Compound	Symmetry	System	experimental value	Theory	Remark	Result
rhombohedral ZnInPS	R3m, No. 160	-	-	PET-OMAD-S (machine-learned potential)	-	volume 22.6 Å³ per atom
orthorhombic BiSbTe₃	Pmn2₁, No. 31	-	-	LDA	doubtful	mean electron effective mass 0.21 electron masses
PtAg	R-3m	on the lattice of PtPd	-	r2SCAN	-	mean distance to the nearest neighbour 2.764 Å; mean distance from the Ag site to its 12 nearest neighbours 2.772 Å
CuInSSe	I212121	-2.25% uniaxial strain along [001], other dimensions held	-	CHGNet 0.3.0 (machine-learned potential)	-	lowest optical phonon at the zone centre (negative if imaginary) 30.80 cm⁻¹
monoclinic KAgMgS₂	P2/c, No. 13	-	-	HSE06	-	calculated band gap 3.24 eV
trigonal ordered Sc₀.₂₅Ga₀.₂₅Al₀.₅N	P3m1, No. 156	+0.5% strain applied along the [0001] axis	-	HSE06+BSE	-	binding energy of the lowest direct exciton 0.345 eV; energy of the lowest bright exciton 3.931 eV; refractive index at 589 nm with excitons 2.418
orthorhombic Tl₃FBr₂	Immm, No. 71	-	-	PBEsol	-	formation energy -1.09 eV per atom
SrCd3O4	Pm-3m	-	-	WC	-	density of states within about 0.2 eV of the Fermi level 0.160 states/eV per atom
cubic NaRbTe	F4̄3m, No. 216	-	-	WC	-	lowest optical phonon at the zone centre (negative if imaginary) 98.79 cm⁻¹
CsLiTeBr6	P312	-	-	PBEsol+D3	-	mean electron effective mass 2.39 electron masses
tetragonal NaMgSbO₄	I4̄, No. 82	pressure: 20 GPa	-	r2SCAN	-	volume 11.2 Å³ per atom
tetragonal CaYRh₂	P4/mmm, No. 123	-	-	PBEsol	-	volume 19.3 Å³ per atom
tetragonal La₂SbO₂	I4/mmm, No. 139	-	-	r2SCAN	-	density of states within about 0.2 eV of the Fermi level 0.169 states/eV per atom; Drude plasma energy (mean over directions) 4.073 eV; Drude plasma energy (in the basal plane) 4.985 eV; Drude plasma energy (along c) 0.256 eV; resistivity times mean free path, ρλ (mean over directions) 27.41 10⁻¹⁶ Ω m²; resistivity times mean free path, ρλ (in the basal plane) 18.30 10⁻¹⁶ Ω m²
Zr4SiGe7	Cm	-	-	PET-MAD-S 1.6 (machine-learned potential)	-	shear modulus (Hill average) 70.48 GPa; Young's modulus (Hill average) 172.7 GPa; highest zone-centre vibration of the computed cell 260.0 cm⁻¹; energy of mixing from ZrSi2 and ZrGe2 in the Cmcm structure 7.078 meV/atom; Poisson's ratio (Hill average) 0.225; longitudinal speed of sound in a polycrystal 5.380 km/s
tetragonal LaCu₂Zn₂	I4/mmm, No. 139	-	-	r2SCAN+D3(BJ)	-	density of states within about 0.2 eV of the Fermi level 0.645 states/eV per atom
Nb5VIn2	I4/mmm	-	-	MACE-MPA-0 (machine-learned potential)	-	transverse speed of sound in a polycrystal 2.366 km/s; elastic Debye temperature 298.4 K
SrCd5Se6	C2/m	-	-	PBEsol	doubtful	static dielectric constant 42.5
monoclinic YScO₄	Cm, No. 8	pressure: 3 GPa	-	M06-SX	-	calculated band gap 5.92 eV
trigonal Hf₂Ti₃ZrN₆	P3̄m1, No. 164	-	-	r2SCAN	-	formation energy -1.89 eV per atom
orthorhombic GaAl₂N₃	Imm2, No. 44	pressure: 6 GPa	GaAl2N3 (alloy, P63mc): band gap 4.87 eV (film, optical transmittance and reflectance)	revM06	-	calculated band gap 6.35 eV
ZnSeO4	I41/a	-	-	rVV10	-	elastic constant C33 29.69 GPa; elastic constant C44 24.82 GPa; Poisson's ratio (Hill average) 0.297
orthorhombic ordered Zn₀.₂₅Hg₀.₇₅S	Amm2, No. 38	-	-	LDA	-	lowest optical phonon at the zone centre (negative if imaginary) 20.07 cm⁻¹
GeSiC2	R3m	at 15 GPa	-	r2SCAN	-	calculated smallest direct gap 2.307 eV
tetragonal ordered CdS₀.₅Se₀.₅	I4₁/amd, No. 141	(001) biaxial strain, ε = -1.5%	-	r2SCAN	-	energy relative to the unstrained cell 4.443 meV/atom; mean in-plane stress, positive in tension -2.276 GPa